## vacancy-ordered double perovskite rubidium hexachlorostannate(IV) (Fm$\bar{3}$m)
GW (G0W0 from HSE06) results
calculated band gap: 5.66 eV
experimental value: optical gap 4.42 eV (powder, diffuse reflectance)

## GaAl$_2$N$_3$ (Immm), -2.4% strain applied along the [010] axis
MN12-SX results
calculated band gap: 4.55 eV
experimental value: GaAl2N3 (alloy, P63mc): band gap 4.87 eV (film, optical transmittance and reflectance)

## Li$_2$MgCl$_4$ (Cmmm)
r2SCAN results
volume: 19.5 Å³ per atom

## Ba$_2$MgSb$_2$ (P$\bar{3}$m1)
vdW-DF-cx results
density of states within about 0.2 eV of the Fermi level: 0.091 states/eV per atom